Calculated properties

With PBEsol+D3(BJ), we obtain for magnesium plumbide (P-3m1, #164) a cell volume per atom of 23.6 A^3/atom. In the lab, Mg2Pb (Fm-3m) shows a volume of 26.62 Å³/atom (diffraction).
With TPSS, we obtain for strontium hafnium tin oxide (Sr3Hf2SnO9) (P4/mmm, #123) a cell volume per atom of 13.9 A^3/atom.
Calculations on wurtzite zinc selenide (+1% (0001) biaxial strain) with vdW-DF-cx yield a cell volume per atom of 23.6 A^3/atom. In the lab, unstrained ZnSe (P63mc) shows a volume of 22.39 Å³/atom (diffraction).
With r2SCAN, we obtain for YSiGeNbS8 (I-4m2, #119) a cell volume per atom of 22.0 A^3/atom.
Calculations on Zn4ZrP2Bi2 (P4/mmm, #123) with LDA yield a cell volume per atom of 21.2 A^3/atom.
With PBE, we obtain for intermetallic Zr6GaSn (P-6m2, #187) (-2% (0001) biaxial strain) a cell volume per atom of 20.9 A^3/atom.
With r2SCAN, we obtain for α-aluminum arsenate a cell volume per atom of 13.8 A^3/atom. Experiment gives AlAsO4 (P3121) a volume of 13.61 Å³/atom (173 K, diffraction).
With PET-OMAD-S+D3(BJ) (machine-learned potential), we obtain for ordered Ge0.2Si0.8C (R3m, #160) a cell volume per atom of 10.5 A^3/atom.